First-principles data

MoSeTe (space group P63mc), sheet, 2 layers
functional: HSEsol
computed direct band gap: 1.327 eV

antifluorite dimagnesium stannide (space group Fm-3m), (111) facet, d_slab = 15.6 Å
functional: RPBE
computed direct band gap: 0.947 eV
measured: bulk Mg2Sn (Fm-3m): smallest direct gap 1.2 eV

Y2O3 (yttrium sesquioxide), (100)-oriented film, ~11 Å thick
functional: GGA-PBEsol
computed direct band gap: 3.604 eV

Mo3S4Se2 (space group Cm)
functional: PBE+D3(BJ)
computed direct band gap: 1.355 eV

wolframite-type scandium orthotantalate, (001) facet, d_slab = 5.1 Å
functional: GGA-PBE
computed direct band gap: 2.947 eV

matlockite-type BaFI (space group P4/nmm), (100) surface, 6.9 Å film
functional: GLLB-SC
computed direct band gap: 6.732 eV

ZnMgSe2 (space group R3m), (11-20) facet, d_slab = 12.4 Å
functional: HSE06@PBE
computed direct band gap: 2.943 eV

delafossite CuInO2 (space group R-3m)
functional: HSE03
computed direct band gap: 2.199 eV

GeSe2 (germanium(IV) selenide) (space group I-42d), (110) facet, d_slab = 10.7 Å
functional: HSE
computed direct band gap: 2.340 eV
measured: bulk GeSe2 (P21/c): band gap 2.5 eV (crystalline)

SnHfO4 (space group P21/c), (001) facet, d_slab = 8.0 Å
functional: PBE0@PBE
computed direct band gap: 4.864 eV

GaInS2 (space group R3m), atomically thin sheet, 2L
functional: r2SCAN+D3(BJ)
computed direct band gap: 1.797 eV

CuLiH2 (space group I-42d), (110) facet, d_slab = 9.0 Å
functional: HSE
computed direct band gap: 3.185 eV

LiAlH4 (space group P-43m), (110) surface, 14.2 Å film
functional: HSE
computed direct band gap: 5.154 eV

2H-WSSe, atomically thin sheet, 3L
functional: HSE06@PBE
computed direct band gap: 0.944 eV
measured: WSSe (alloy, P63/mmc): optical gap 1.77 eV (1 layer, micro-photoluminescence peak)

alpha-gallium sesquioxide (space group R-3c)
functional: HSE06@PBE
computed direct band gap: 4.663 eV
measured: smallest direct gap 5.3 eV (α (corundum))

MgSiN2 (magnesium silicon nitride) (space group R3m), (11-20) facet, d_slab = 7.7 Å
functional: GGA-PBEsol
computed direct band gap: 1.551 eV
measured: MgSiN2 (Pna21): smallest direct gap 6.35 eV (film, optical transmittance)